DFT results

CrTlSe2 (R3m) by r2SCAN → volume 24 Å³ per atom
thallium tellurite (P3), temperature: 300, carriers: holes, doping: 19 by r2SCAN → mobility of holes at 300 K by AMSET along the second-best axis 13 cm²/(V s), share of polar phonons in the pure crystal's scattering of holes at 300 K 93 %, rate at which polar phonons scatter holes in the pure crystal at 300 K 213.5 per ps, mobility with 10¹⁹ holes per cm³ at 300 K by AMSET 23 cm²/(V s), conductivity with 10¹⁹ holes per cm³ at 300 K by AMSET 36 S/cm, peak figure of merit with holes at 300 K for an assumed lattice 0.11
NaCa4B3O9 (P1) by r2SCAN (remark: without LO-TO splitting) → top optical phonon 1308 cm⁻¹
ZnMg2BN3 (P63/mmc) by r²SCAN+rVV10 → density 3.31 g/cm³, cohesive energy 4.59 eV/atom
AlB2-type TaB2 (P6/mmm) by r2SCAN → density 12.30 g/cm³, energy above competing phases 64 meV/atom, cohesive energy 7.46 eV/atom, states at Fermi level 0.31 per eV per atom [observed: density 12.6 g/cm³ (AlB2 type, X-ray density), cohesive energy 502.9 kcal/mol (derived from the formation enthalpy)]
KH4ClF4 (P4/nbm) by r²SCAN+rVV10 → net moment 0.0 μB per atom
Y8C3I9 (C2/m) by LDA → density 5.87 g/cm³, states at Fermi level 0.25 per eV per atom
CuCaSi (P63/mmc) by PBEsol with the coupling to phonons → Sommerfeld coefficient γ 9.45 mJ/(mol K²)
barium hydride chloride (P4/nmm) by r²SCAN+D3 → net moment 0.0 μB per atom
InLi3Te2I2 (R-3m) by r²SCAN+rVV10 → net moment 0.0 μB per atom
SnAgSb (P213) by PBEsol → volume 25 Å³ per atom
ThPoTe3 (P4/nmm) by r2SCAN → width of the hyperbolic range of photon energy 0.60 eV, chroma C* 8, lightness L* 75, redness a* 2, yellowness b* 7, least plasma energy over polarisations 0.17 eV
α-gallium germanium telluride by r²SCAN+rVV10 → hole mass in the heaviest direction 0.75 mₑ, holes' distance to the next band at their edge 0.77 eV, electrons' least distance to the next band, among the states near their edge 0.59 eV, holes' least distance to the next band, among the states near their edge 0.67 eV, distance from the electrons' edge to the other spin's 0.00 eV, distance from the holes' edge to the other spin's 0.00 eV
NaBr2(ClO2) (C2) by r2SCAN → computed least direct gap 1.72 eV
BaCdGeS4 (I-4) by r2SCAN → density-of-states mass of the electrons 0.54 mₑ, electron mass in the lightest direction 0.45 mₑ, electron mass in the heaviest direction 0.62 mₑ, electrons' distance to the next band at their edge 1.85 eV, density-of-states mass of the holes 1.01 mₑ, hole mass in the lightest direction 0.97 mₑ
CaSiH (Cmcm) by r2SCAN → phonon-limited resistivity at 300 K along the best direction in r2SCAN 16.31 μΩ cm, ratio of the highest to the lowest resistivity by direction in r2SCAN 3.64, phonon-limited resistivity at 77 K by Ziman's formula in r2SCAN 4.62 μΩ cm, rise of the phonon-limited resistivity with temperature at 300 K in r2SCAN 0.387 % per K, Drude lifetime of the electrons at 300 K in r2SCAN 8.9 fs, plasma energy in r2SCAN 4.21 eV
Lu2SiI2 (R-3m) by rev-vdW-DF2 → energy of formation -1.1 eV per atom
InSnSbO6 (P312) by HSE06 → volume 12 Å³ per atom
Pb2SBr2 (R-3m) by r²SCAN+rVV10 with independent particles and r²SCAN+rVV10's gap, where absorption reaches 1 per μm → photon energy at which absorption reaches 1 per μm 2.41 eV
AgAsS2 (Cmc21) by r²SCAN+rVV10 → density 4.74 g/cm³, energy above competing phases 78 meV/atom, cohesive energy 3.20 eV/atom [observed: AgAsS2 (smithite, C2/c): density 4.88 g/cm³]
AcBr2F (P63/mmc) by r²SCAN+rVV10 → density 5.86 g/cm³
bismuth bromide (R-3) by HSE06 → computed least direct gap 3.55 eV
Li2Bi (Cmcm) by r²SCAN+rVV10 → reflectance at 633 nm 49 %
rubidium hexaiodoplatinate (I4/m) by r²SCAN+rVV10 → computed band gap 0.9 eV [observed: Rb2PtI6 (Fm-3m): optical gap 1.33 eV (powder)]